Simulation summary

crystal	symmetry	case	functional	result	expt.
TiSnS4	I-4	-	SOGGA11-X	calculated direct gap Eg,dir 4.151 eV	-
GaAl2BN4	P3m1	-	r²SCAN	calculated direct gap Eg,dir 4.023 eV	-
α-lead(II) oxide	P4/nmm	+0.8% uniaxial deformation along [100]	HSE	calculated direct gap Eg,dir 3.273 eV	unstrained PbO (P4/nmm): smallest direct gap = 2.84 eV (300 K, optical absorption)
H3SBr	R3m	-	DD-r²SCANH	calculated direct gap Eg,dir 6.924 eV	-
BeZn2S2Se	P3m1	-	HSE	calculated direct gap Eg,dir 3.161 eV; harmonic mean of the directional hole effective masses 0.388 m_e	-
calcium oxide (CaO)	F-43m	-	PBEsol+D3(BJ)	calculated direct gap Eg,dir 4.109 eV	CaO (NaCl structure, Fm-3m): smallest direct gap = 6.88 eV (2 K, at X)
CdIn2HfO6	R3	fixed CdIn2GeO6 cell	DD-r²SCANH	calculated direct gap Eg,dir 5.142 eV	-
NaSr2LaSe4	P2/m	-	vdW-DF-cx	calculated direct gap Eg,dir 1.498 eV	-
Sn2PtS3Se3	Cm	(001)-plane biaxial strain: +2%	mTASK	calculated direct gap Eg,dir 1.815 eV	-
ordered BCl0.5Br2.5	Pm	-	HSE06+D3	calculated direct gap Eg,dir 5.354 eV	-
stannite Cu2CdGeSe4	I-42m	-3.6% biaxial strain in the (001) plane	evGW0@r²SCAN	calculated direct gap Eg,dir 0.469 eV	unstrained Cu2CdGeSe4 (tetragonal stannite, I-42m): band gap = 1.2 eV (single crystal, 300 K, optical absorption)
33R-silicon carbide	R3m	(0001)-plane biaxial strain: +3%	LAK	calculated direct gap Eg,dir 3.929 eV	unstrained SiC (3C, F-43m): smallest direct gap = 6.0 eV (298 K)
silver tetracyanoborate (AgBC4N4)	P-43m	+1.5% uniaxial deformation along [111]	HSE	calculated direct gap Eg,dir 6.084 eV	-
ordered Mg0.25Cd0.75Te	P-4m2	-	HSEsol	calculated direct gap Eg,dir 1.765 eV	-
Ga2AlBAs4	P-42m	-	MS2	calculated direct gap Eg,dir 1.343 eV	-
6H-zinc sulfide	-	pressurized to 1.5 GPa	AM05	calculated direct gap Eg,dir 2.281 eV	ZnS (6H, P63mc) at ambient pressure: band gap = 3.84 eV
Cu2ZnSiS2Se2	Fmm2	pressurized to 6 GPa	DD-PBE0	calculated direct gap Eg,dir 2.077 eV	-
RbYSnBr6	P312	fixed RbScSnBr6 cell	HSE	calculated direct gap Eg,dir 4.315 eV	-
RbLiSeO4	F-43m	on the lattice of CsLiSeO4	DSH	calculated direct gap Eg,dir 9.121 eV	-
CuAu-I Ga0.5Al0.5As	-	pressurized to 2 GPa	HSE06@PBE	calculated direct gap Eg,dir 1.997 eV	-
tin disulfide (SnS2)	R-3m	+4.5% strain along [1-100], no Poisson relaxation	mTASK	calculated direct gap Eg,dir 2.632 eV	unstrained SnS2 (CdI2 type, P-3m1): smallest direct gap = 2.88 eV (single crystal, forbidden direct transitions, optical absorption)
Ga2AlPAs2	I-4m2	(001)-plane biaxial strain: +0.8%	HSE	calculated direct gap Eg,dir 2.111 eV	-
LaSnSbO6	P312	-	DD-RSH-CAM	calculated direct gap Eg,dir 6.747 eV	-
CuInCl4	I-4	-	WC	calculated direct gap Eg,dir 1.226 eV	-
Cs2GeCl5Br	I4mm	+1.6% uniaxial deformation along [110]	HSE	calculated direct gap Eg,dir 3.211 eV	-
B3PAsSb	P3m1	(0001)-plane biaxial strain: -0.75%	MS-B86bl	calculated direct gap Eg,dir 1.826 eV	-
half-Heusler TiPtSn	F-43m	-	HSE	calculated direct gap Eg,dir 2.190 eV	-
B4P2AsSb	P3m1	-	HSE	calculated direct gap Eg,dir 2.106 eV; harmonic mean of the directional hole effective masses 0.314 m_e	-
Sr2CaSe3	P-3m1	-	GW (G0W0@PBE)	calculated direct gap Eg,dir 4.277 eV	-
seifertite (silica)	Pbcn	-	DD-RSH-CAM	calculated direct gap Eg,dir 9.933 eV	SiO2 (P42/mnm): optical gap = 8.75 eV (single crystal, 290 K, optical absorption threshold)
Mg4PbSiO8	P3m1	-	r²SCAN	calculated direct gap Eg,dir 2.514 eV	-
CdP2	Pna21	-	HSE	calculated direct gap Eg,dir 2.475 eV	CdP2 (P43212): band gap = 2.02 eV (single crystal, 293 K)